First-principles data

With PBE+D3(BJ), we obtain for NbReS2Se2 (P3m1) a heat of formation of -0.6 eV/atom.

With SevenNet-0 (machine-learned potential), we obtain for YHF2 (P4/mmm, #123) a heat of formation of -2.8 eV/atom.

Calculations on Pd3Ru2NiSi3 (Pm, #6) with LDA (remark: doubtful: it includes the strain energy of another functional's geometry) yield a heat of formation of -0.5 eV/atom.

With PBE, we obtain for strontium plumbate (I4/mcm, #140) a heat of formation of -1.7 eV/atom. When SrPbO3 (Pnma) is measured, the formation enthalpy is -949.4 kJ/mol (powder, 298.15 K, isoperibol solution calorimetry in 6M HCl).

With PBEsol, we obtain for Mg3GeZn2O6 (P3m1) a heat of formation of -1.9 eV/atom.

Calculations on MgZr2O5 (Cmcm, #63) with r2SCAN (remark: doubtful: it includes the strain energy of another functional's geometry) yield a heat of formation of -3.6 eV/atom.

With WC, we obtain for AgCuSn2 (Pnnm, #58) a heat of formation of 0.1 eV/atom.

With BLYP, we obtain for Sn3HfF10 (Pmmm, #47) (remark: doubtful: it includes the strain energy of another functional's geometry) a heat of formation of -2.8 eV/atom.

Calculations on Sc2InAlN4 (R3m, #160) (R3m atomic arrangement with 30% mixed pairs) with PBEsol yield a heat of formation of -1.3 eV/atom.

With r2SCAN+D3(BJ), we obtain for Ag2ZnSiH8 (P3m1, #156) a heat of formation of 0.4 eV/atom.

With PBE, we obtain for NaYPd10 (P6/mmm, #191) a heat of formation of -0.2 eV/atom.

With LDA, we obtain for hafnium titanate (I41/a, #88) a heat of formation of -3.7 eV/atom. When HfTiO4 (orthorhombic alpha-PbO2 type, disordered, Pbcn) is measured, the formation enthalpy is -2034 kJ/mol (powder, 298 K, oxide-melt solution calorimetry with tabulated oxide enthalpies).